wurtzite-derived zinc silicon nitride, magnesium-on-zinc substitution (MgZn), 1 of 8 replaced by TASK → calculated width of the largest electronic gap close to E_F 4.708 eV, calculated E_LUMO − E_HOMO 4.708 eV
Ga₅AlAs₂Sb₄ (No. 8) by mTASK → calculated width of the largest electronic gap close to E_F 0.634 eV, calculated E_LUMO − E_HOMO 0.634 eV
wolframite-type nickel(II) molybdate, tantalum-on-molybdenum substitution (TaMo), 1 of 4 replaced by HSE06 (remark: doubtful) → calculated width of the largest electronic gap close to E_F 1.402 eV, total spin magnetic moment of the cell 7 μ_B; vs experimental value: undoped NiMoO4 (P2/c): band gap = 1.7 eV (polycrystal, 295 K, optical reflectance edge)
NaScBi₂O₆ (No. 146), neutral native oxygen interstitial (Oᵢ), periodic cell with 30 atoms by RS-DDH → calculated width of the largest electronic gap close to E_F 2.228 eV, calculated E_LUMO − E_HOMO 2.228 eV
YScO₃ (yttrium orthoscandate) (No. 74), hafnium-on-yttrium substitution (HfY), 1 of 6 replaced by HSE06 → calculated width of the largest electronic gap close to E_F 4.703 eV, calculated E_LUMO − E_HOMO 0.000 eV; vs experimental value: YScO3 (phase not stated): band gap = 5.8 eV (film, co-sputtered on Ge)
SrAlNbO₅ (No. 15) by HISS → calculated width of the largest electronic gap close to E_F 5.487 eV, calculated E_LUMO − E_HOMO 5.487 eV
KLaTi₂O₆ (No. 12), neutral missing oxygen atom (VO) (4-fold site), periodic cell with 30 atoms by LDA → calculated width of the largest electronic gap close to E_F 2.658 eV, calculated E_LUMO − E_HOMO 0.563 eV
SrLa₂O₄ (No. 227), selenium-on-oxygen substitution (SeO), 1 of 16 replaced by HSE06 → calculated width of the largest electronic gap close to E_F 4.230 eV, calculated E_LUMO − E_HOMO 4.230 eV
chalcopyrite AISe, sodium-on-indium substitution (NaIn), 1 of 8 replaced by HSE06 → calculated width of the largest electronic gap close to E_F 0.957 eV, calculated E_LUMO − E_HOMO 0.000 eV; vs experimental value: undoped AgInSe2 (chalcopyrite, I-42d): band gap = 1.24 eV (direct)
reidite (zirconium(IV) silicate), carbon-on-oxygen substitution (CO), 1 of 16 replaced by AM05 (remark: doubtful) → calculated width of the largest electronic gap close to E_F 1.149 eV; vs experimental value: undoped ZrSiO4 (body-centred tetragonal, I41/amd): band gap = 6.5 eV (approximate experimental value)
chalcopyrite-type zinc germanium diphosphide, selenium-on-germanium substitution (SeGe), 10% Se doping by SCAN+rVV10 → calculated width of the largest electronic gap close to E_F 0.794 eV, calculated E_LUMO − E_HOMO 0.794 eV; vs experimental value: undoped ZnGeP2 (I-42d): band gap = 2.2 eV
Ga₂Al₅PAs₆ (No. 8) by r2SCAN+D4 → calculated width of the largest electronic gap close to E_F 1.722 eV, calculated E_LUMO − E_HOMO 1.722 eV
Sb2S3, neutral Sb-on-S antisite (3-fold site) in a sheet, 30-atom cell by PBEsol → calculated width of the largest electronic gap close to E_F 0.770 eV, calculated E_LUMO − E_HOMO 0.000 eV
ordered W₀.₂₅Mo₀.₇₅Se₁.₅Te₀.₅ (No. 187) by LDA → calculated width of the largest electronic gap close to E_F 0.578 eV, calculated E_LUMO − E_HOMO 0.578 eV
Cd₆SnO₈ (No. 225) by N12 → calculated width of the largest electronic gap close to E_F 0.254 eV, calculated E_LUMO − E_HOMO 0.254 eV
BiSbOS2 (P4/nmm) by DD-r2SCANH → calculated width of the largest electronic gap close to E_F 0.482 eV, calculated E_LUMO − E_HOMO 0.482 eV